Simulation summary

Q: What does r2SCAN+rVV10 give for orthorhombic CuPtSbS2 (Cmc2_1)?
A: The G is 45 GPa and the modulus of elasticity is 118 GPa.

Q: What does r2SCAN+rVV10 give for orthorhombic intermetallic MnNi4 (Cmmm)?
A: The G is 104 GPa and the modulus of elasticity is 266 GPa.
In the lab, MnNi4 (alloy, Fm-3m) shows a Young's modulus of 191 GPa (nanoindentation).

Q: What does r2SCAN+U give for triclinic SrMn2(PO4)2 (P-1)?
A: The G is 30 GPa and the modulus of elasticity is 80 GPa.

Task: estimate the r²SCAN result for tetragonal lanthanum nitride (La5N4) (I4/m).
Answer: G 53 GPa and modulus of elasticity 131 GPa

Q: What does r²SCAN give for monoclinic PbGeS2 (P2_1/c)?
A: The G is 15 GPa and the modulus of elasticity is 38 GPa.

Q: What does r²SCAN give for AgSb2 (C2/c)?
A: The G is 18 GPa and the modulus of elasticity is 47 GPa.

Task: estimate the r²SCAN result for orthorhombic hafnium copper nitride (Hf2CuN) (Cmcm).
Answer: G 86 GPa and modulus of elasticity 223 GPa

Q: What does r²SCAN give for tetragonal titanium cobalt germanide (Ti4Co4Ge7) (I4/mmm)?
A: The G is 103 GPa and the modulus of elasticity is 258 GPa.

Task: estimate the r²SCAN result for AgGe32Si31 (P-43m).
Answer: G 44 GPa and modulus of elasticity 113 GPa

Q: What does r²SCAN give for hexagonal intermetallic LaMnNi4 (P-6m2)?
A: The G is 56 GPa and the modulus of elasticity is 148 GPa.

Q: What does r2SCAN+U+rVV10 give for monoclinic nickel manganese scandium oxide (NiMnSc2O6) (P2_1/c)?
A: The G is 97 GPa and the modulus of elasticity is 253 GPa.

Task: estimate the r²SCAN result for Ca6Sn2NF (Fm-3m).
Answer: G 43 GPa and modulus of elasticity 100 GPa

Task: estimate the r²SCAN result for orthorhombic tungsten nickel boride (W3NiB3) (Cmcm).
Answer: G 215 GPa and modulus of elasticity 535 GPa

Q: What does r²SCAN give for Hf4GeC2 (Cmcm)?
A: The G is 112 GPa and the modulus of elasticity is 279 GPa.

Q: What does r2SCAN+rVV10 give for YbRhSn (P-62m)?
A: The G is 34 GPa and the modulus of elasticity is 91 GPa.

Q: What does r2SCAN+rVV10 give for orthorhombic ordered Ta0.5Nb0.5 (Cmmm)?
A: The G is 50 GPa and the modulus of elasticity is 138 GPa.

Q: What does r²SCAN give for Li7VAs4 (C2/c)?
A: The G is 30 GPa and the modulus of elasticity is 72 GPa.

Q: What does r²SCAN give for ferrobustamite (Ca5FeSi6O18)?
A: The G is 51 GPa and the modulus of elasticity is 132 GPa.

Q: What does r²SCAN give for cubic cobalt tin boride (Co6Sn2B) (Fm-3m)?
A: The G is 60 GPa and the modulus of elasticity is 161 GPa.

Q: What does r2SCAN+rVV10 give for scheelite-type KTcO4 (I4_1/a)?
A: The G is 15 GPa and the modulus of elasticity is 38 GPa.

Q: What does r2SCAN+rVV10 give for orthorhombic PtSi (Pnma)?
A: The G is 79 GPa and the modulus of elasticity is 209 GPa.

Q: What does r2SCAN+rVV10 give for gallium antimonide (GaSb)?
A: The G is 35 GPa and the modulus of elasticity is 87 GPa.
Experimentally, it has a shear modulus of 34.2 GPa (isotropic average of measured elastic constants) and a Young's modulus of 76 GPa (cubic, 298 K).

Q: What does r²SCAN give for orthorhombic strontium lanthanum indium oxide (SrLaInO4) (Pca2_1)?
A: The G is 46 GPa and the modulus of elasticity is 123 GPa.

Task: estimate the GGA-PBEsol result for TiCoSi (Pnma).
Answer: G 109 GPa and modulus of elasticity 277 GPa